DFT results

Crystal	Symmetry	Case	Method	Result	experiment
TaSi2	Cmcm	-	MS-PBEl	density of states within about 0.2 eV of the Fermi energy 0.397 states/eV per atom	-
CaFeO3	Pm-3m	on the lattice of BaFeO3	PBEsol	density of states within about 0.2 eV of the Fermi energy 0.235 states/eV per atom; spin polarization near EF -26.11 %; maximum site-projected spin moment 2.930 Bohr magnetons	CaFeO3 (Pnma): ordered moment 3.5 μB (for Fe, the larger of two Fe moments, in a spiral model, at 15 K, by neutron diffraction, on a powder)
4H-Ag	P63/mmc	+2% biaxial strain in the (0001) plane	PBEsol	density of states within about 0.2 eV of the Fermi energy 0.275 states/eV per atom; mean Fermi velocity ⟨vF⟩ 13.44 10⁵ m/s; half-trace of the in-plane stress tensor (compression negative) 3.633 GPa	-
Au2ScSi2	I4/mmm	-	WC	density of states within about 0.2 eV of the Fermi energy 0.276 states/eV per atom	-
CaInLa2S	P4/mmm	-	PBEsol+SOC	density of states within about 0.2 eV of the Fermi energy 0.591 states/eV per atom	-
Co2CuNb3	P-3m1	+2% strain applied along the [11-20] axis	HSE06	density of states within about 0.2 eV of the Fermi energy 0.610 states/eV per atom; strain-induced change in total energy 4.208 meV atom⁻¹; σ (uniaxial, tension positive) 4.608 GPa	-
HfP2Y	R-3m	-	rMS-RPBEl	density of states within about 0.2 eV of the Fermi energy 0.342 states/eV per atom; mean Fermi velocity ⟨vF⟩ 7.011 10⁵ m/s	-
BaCdLa2	P4mm	-	r²SCAN+SOC	density of states within about 0.2 eV of the Fermi energy 1.335 states/eV per atom	-